DFT results

DFT-HSE06 predicts that NaCuHgSnSe₄ in I4̄ (under biaxial strain of -2.4% in the (110) plane) has a theoretical bandgap of 0.98 eV.
DFT-r2SCAN predicts that InSb (+2.4% strain along [001], no Poisson relaxation) has a theoretical bandgap of 0.00 eV. When unstrained InSb (sphalerite, F-43m) is measured, the band gap is 0.18 eV (at Γ).
DFT-HSE06 gives CdSe in P4₂/mnm (+1.2% [110]/[001] shear strain) a theoretical bandgap of 1.63 eV. Experimentally, unstrained CdSe (hexagonal, P63mc) has a band gap of 1.8 eV.
DFT-HSE06 predicts that scheelite-type CaMoO4 in I41/a has a theoretical bandgap of 4.86 eV. Experimentally, it has a band gap of 4.76 eV (single crystal, optical absorption edge).